First-principles data

cadmium tin chloride CdSnCl6 (#148) by DFT-HSE06 => calculated E_g 3.28 eV
K2TaSBr5 (I4mm) by DFT-PBEsol => ΔH_f -1.40 eV per atom
Pb5 S2 Se1 Te2 (#166) by PET-MAD-S 1.6 (machine-learned potential) => lowest q = 0 optical phonon frequency ν_opt (minus sign if imaginary) 24.70 cm⁻¹
Ta7Cu6 intermetallic (#166) by EAM (force field) (remark: without LO-TO splitting) => ω_max(Γ) 318 cm⁻¹
Ba1 Ca1 Co4 Ge8 Mg4 Sr2 (#139) by DFT-r2SCAN => ΔH_f -0.15 eV per atom
Ti2ZnGa intermetallic (#123), +3.6% equibiaxial strain in (001), other strain components zero by WC (remark: doubtful) => mean Fermi velocity ⟨v_F⟩ 2.266 10⁵ m/s
Cd2 Mg6 S5 Te3 (#156), biaxially strained by -0.5% in the (0001) plane by r2SCAN+rVV10 => m_h* (harmonic average over directions) 0.375 m_0
cesium cadmium cobalt hydride CsCdCoH6 (#149), P = 9 GPa by AM05 => calculated smallest valence-to-conduction band gap at the same k-point 1.828 eV
Ba1 Ca1 Nb1 O6 Sc1 (#146) by DFT-PBEsol (remark: doubtful) => electron effective mass 1.66 m_0
6R-TaSe2, P = 3 GPa by r2SCAN+D3(BJ) => (V − V_0)/V_0 -5.727 %
Ga4NPAs2 (I-42m) by DFT-HSE06 (remark: doubtful: it includes the strain energy of another functional's geometry) => energy difference ΔE with respect to the P-4m2 ordered configuration -5.995 meV per atom
W2MoCo3 intermetallic (#25) by DFT-r2SCAN => unit-cell edge length a 2.671 Å, b lattice parameter 3.537 Å, c lattice constant 8.239 Å, ρ 13.66 g/cm^3, ⟨d_NN⟩ 2.545 Å, shortest Mo nearest-neighbour distance 2.602 Å
FePt6Cu intermetallic (#139) by DFT-r2SCAN => magnetization M 0.00 μ_B/atom; vs experimental value: FePt6Cu (alloy, Pm-3m): saturation moment per atom 0.5125 μB (5 K, SQUID magnetization at 5 T)
B2 Ge1 Hg1 O6 (#148), biaxially strained by -1.5% in the (11-20) plane by DFT-PBEsol => m_h* (harmonic average over directions) 1.723 m_0, strain energy 3.666 meV per atom, mean biaxial stress (tension positive) -3.918 GPa
C20H12F2N4O4 (#15), biaxially strained by +1.5% in the (100) plane by rVV10 (remark: doubtful) => electron effective mass 9.20 m_0
calcium cobalt platinum nitride Ca2CoPtN (#123) by PET-OMat-S (machine-learned potential) => lowest q = 0 optical phonon frequency ν_opt (minus sign if imaginary) 55.03 cm⁻¹